CdSc3N (Pm-3m) / PET-OMat-S (machine-learned potential) / V/N: 17.9 Å3/atom
barium lead iodide (BaPbI) (R-3m) / r2SCAN+rVV10 / V/N: 43.4 Å3/atom
ruthenium palladium phosphide (RuPdP) (F-43m) / GGA-PBEsol / V/N: 14.1 Å3/atom
tantalum vanadium oxide (TaVO5) (P-1) / vdW-DF-C09 / V/N: 10.9 Å3/atom [expt.: TaVO5 (Pnma): volume = 16.19 Å³/atom (diffraction)]
InNaGeO4 (I-4) / SevenNet-l3i5+D3(BJ) (machine-learned potential) / V/N: 16.3 Å3/atom
barium silver titanium fluoride (BaAg2TiF8) (P2/m), under 4 GPa pressure / r²SCAN / V/N: 14.3 Å3/atom
magnesium zirconium oxide (Mg2ZrO4) (Imma) / r²SCAN / V/N: 11.8 Å3/atom
Zr-Zn-Al compound Zr3ZnAl2 (P4/mmm) / r2SCAN+rVV10+SOC / V/N: 18.8 Å3/atom
cubic BaFeO3 (Pm-3m), at 1.5 GPa / r²SCAN / V/N: 12.1 Å3/atom [expt.: BaFeO3 (R3m) at ambient pressure: volume = 13.08 Å³/atom (293 K, diffraction)]
MgZnZr2Bi2 (Imma) / r2SCAN+SOC / V/N: 23.7 Å3/atom
chromium oxide (CrO) (P42/mmc) / SevenNet-0 (machine-learned potential) (remark: not the ground state) / V/N: 12.5 Å3/atom
NaCl-type GaN, +2% axial strain in the [001] direction / PET-MAD-S 1.6 (machine-learned potential) / V/N: 9.5 Å3/atom [expt.: unstrained GaN (P63mc): volume = 11.52 Å³/atom (diffraction)]
Sr-Ni-Al compound SrNi2Al9 (P6/mmm) / r²SCAN / V/N: 17.5 Å3/atom
Zn5MgS2Te4 (P3m1) / r²SCAN / V/N: 26.2 Å3/atom
LaThN2I (P21/m) / r2SCAN+SOC / V/N: 26.1 Å3/atom
HgMoO4 (C2/c) / HISS / V/N: 13.7 Å3/atom [expt.: volume = 13.58 Å³/atom (diffraction)]
barium oxide (BaO) (P63/mmc), initial structure: wurtzite / rigid-ion Morse (force field) / V/N: 25.9 Å3/atom
T′-La2CuO4 (I4/mmm), +1% biaxial strain in the (001) plane / PET-OMAD-S (machine-learned potential) / V/N: 14.4 Å3/atom [expt.: unstrained La2CuO4 (Cmce): volume = 13.63 Å³/atom (diffraction)]
Cd3HgSeTe3 (P3m1) / GGA-PBEsol / V/N: 32.7 Å3/atom
Na3Sr3AsSb2 (P-62m), at 6 GPa / PET-OMat-S (machine-learned potential) / V/N: 26.7 Å3/atom
silver cadmium zirconium sulfide (Ag2CdZrS4) (I-42m) / mBEEF / V/N: 25.1 Å3/atom
hawleyite (CdS) / PET-OMAD-S (machine-learned potential) / V/N: 24.7 Å3/atom [expt.: volume = 24.81 Å³/atom (diffraction)]
Mg3ZnO4 (Pmmm) / rigid-ion Morse (force field) / V/N: 9.4 Å3/atom
Ca2Cu2AsSb (P-6m2), -1.2% biaxial strain in the (10-10) plane / r²SCAN / V/N: 21.3 Å3/atom